First-principles data

* Ta2VP3 (P-6, no. 174): vdW-DF-cx formation energy -0.32 eV per atom
* Li2AuAlN2 (Pmn21, no. 31): PET-MAD-S 1.6 (machine-learned potential) formation energy -0.50 eV per atom
* δ-NbN: DFT-PBEsol longitudinal speed of sound in a polycrystal 7.828 km/s, transverse speed of sound in a polycrystal 4.023 km/s, elastic Debye temperature 612.7 K; vs experimental value: Debye temperature = 363 K (calorimetric, heat capacity); NbN (hexagonal epsilon-NbN, P63/mmc): longitudinal speed of sound = 8.77 km/s (ceramic, 300 K, ultrasonic interferometry), transverse speed of sound = 4.91 km/s (ceramic, 300 K, ultrasonic interferometry)
* SmY (P63/mmc): DFT-PBEsol (remark: not the ground state) calculated band gap 0.00 eV
* HfTiVN3 (I4mm), +1% biaxial strain in the (001) plane: DFT-PBEsol volume 10.0 Å³ per atom
* Sc2In2Al3N7 (R3m): DFT-PBEsol hole mass (harmonic mean over directions) 0.621 m_e
* WN (I4/mmm, no. 139), -1.2% (001) biaxial strain: LAK density of states within about 0.2 eV of the Fermi level 0.318 states/eV per atom
* LaSbSc2O6 (R32, no. 155), under 4 GPa: DFT-r2SCAN volume 12.8 Å³ per atom
* LiNO3 (R-3c): DFT (LDA) calculated band gap 2.95 eV
* cubic perovskite RbZnF3 (Pm-3m), +2% biaxial strain in the (110) plane: DFT-r2SCAN calculated band gap 4.47 eV
* La2AgCuSi2 (P-6m2, no. 187), +1.6% axial strain in the [0001] direction: DFT-PBEsol density of states within about 0.2 eV of the Fermi level 0.691 states/eV per atom, energy relative to the unstrained cell 1.450 meV/atom, uniaxial stress, positive in tension 1.307 GPa
* Y2Ga2AlN5 (R-3m): MACE-MPA-0 (machine-learned potential) volume 11.4 Å³ per atom
* CuPF4 (Cmmm, no. 65), under 8 GPa: DFT-PBE density of states within about 0.2 eV of the Fermi level 0.405 states/eV per atom, spin polarisation near the Fermi level -57.16 %, largest spin moment on one atom 0.131 μB
* cubic perovskite LiBaF3, applied [110]–[001] shear of +3%: optB88-vdW (remark: without LO-TO splitting) highest zone-center phonon 377 cm⁻¹
* Zr2InS3 (P-3m1, no. 164), +0.8% (10-10) biaxial strain: DFT-PBE volume 22.3 Å³ per atom
* GaYBN3 (Cmcm, no. 63): rev-vdW-DF2 density 5.112 g/cm³, mean distance to the nearest neighbour 1.746 Å, lattice constant a 2.996 Å, lattice constant b 18.20 Å, lattice constant c 5.037 Å, mean distance from the Y site to its 3 nearest neighbours 2.205 Å
* Ni3TeP3Cl3 (R3, no. 146), uniaxial strain ∥ [0001]: +1.6%, transverse dimensions constant: DFT (LDA) density of states within about 0.2 eV of the Fermi level 0.609 states/eV per atom, energy relative to the unstrained cell 0.566 meV/atom, uniaxial stress, positive in tension 0.581 GPa
* RuTi (Pm-3m, no. 221), lattice fixed to that of RuAl: DFT-PBEsol (remark: without LO-TO splitting) highest zone-center phonon 267 cm⁻¹
* Sn4C3Ge (P3m1, no. 156), +2% axial strain in the [1-100] direction: rev-vdW-DF2 lattice constant a 3.758 Å, lattice constant c 12.65 Å, density 6.325 g/cm³, mean distance to the nearest neighbour 2.260 Å, shortest distance from C to its first shell of neighbours 2.208 Å, longest distance from C to its first shell of neighbours 2.271 Å
* cubic Na3SbSe4 (I-43m), -1% biaxial strain in the (001) plane: DFT-PBEsol calculated smallest direct gap 0.827 eV
* MgY4ScOs2 (R-3m, no. 166): SevenNet-l3i5 (machine-learned potential) volume 22.7 Å³ per atom
* monoclinic WO3 (P21/c), +2% biaxial strain in the (001) plane, other dimensions held: DFT-PBEsol calculated smallest direct gap 1.260 eV; vs experimental value: unstrained WO3 (P21/c): smallest direct gap = 3.5 eV (direct optical gap, photoelectrochemical)
* LiHS (Ama2, no. 40): DFT-PBEsol calculated smallest direct gap 3.231 eV
* huntite-type LaSc3B4O12, -2% axial strain in the [1-100] direction: DFT-PBEsol calculated band gap 4.37 eV
* ScGaN2 (C2/m, no. 12), +1% (001) biaxial strain: PET-MAD-S 1.6 (machine-learned potential) volume 10.6 Å³ per atom
* B2 CoAl: DFT (LDA) (remark: doubtful) magnetic moment 0.00 μB per atom
* In2Al2N3Sb (P3m1, no. 156), under 1 GPa: r²SCAN+D3(BJ) lattice constant a 3.202 Å, lattice constant c 14.55 Å, density 5.750 g/cm³, mean distance to the nearest neighbour 2.069 Å, shortest distance from Al to its first shell of neighbours 1.870 Å, longest distance from Al to its first shell of neighbours 1.928 Å
* HfSnSi2O8 (I-4m2, no. 119): DFT-PBEsol lattice constant a 6.541 Å, lattice constant c 6.005 Å, density 6.222 g/cm³, mean distance to the nearest neighbour 1.710 Å, shortest distance from Hf to its first shell of neighbours 2.094 Å, longest distance from Hf to its first shell of neighbours 2.241 Å
* Al3FeCo2Ni2 (I4mm): DFT (LDA) density of states within about 0.2 eV of the Fermi level 0.689 states/eV per atom, spin polarisation near the Fermi level -28.95 %, largest spin moment on one atom 2.621 μB
* WReS3Se (P3m1, no. 156): MACE-MPA-0 (machine-learned potential) (remark: doubtful: it includes the strain energy of another functional's geometry) formation energy -0.47 eV per atom
* InGaAl2O6 (R3, no. 146): DFT (LDA) (remark: doubtful) hole mass (harmonic mean over directions) 1.572 m_e
* Si2GeSn (P3m1, no. 156), -0.75% axial strain in the [1-100] direction: DFT-PBEsol mean transverse strain 0.209 %